Simulation summary

Q: What does ωB97X give for rubidium auride (RbAu) [Fm-3m, No. 225] (in the CsAu lattice)?
A: The calculated smallest direct gap is 6.432 eV.

Task: estimate the GW (G₀W₀@HSE06) result for InSnS3 [P-31m, No. 162] (in the InGeS3 lattice).
Answer: calculated smallest direct gap 2.221 eV

Task: estimate the HSE06 result for Cu2Ga2Se3S [C2, No. 5] (at 2 gigapascals).
Answer: calculated smallest direct gap 1.665 eV
Experiment gives CuGaS0.5Se1.5 (alloy, I-42d) at ambient pressure a band gap of 1.87 eV (experimental value quoted from Samanta).

Q: What does PBEsol give for magnesium boron nitride (Mg3BN3) [P4/mmm, No. 123] ((001)-plane biaxial strain: -0.8%)?
A: The calculated smallest direct gap is 0.476 eV.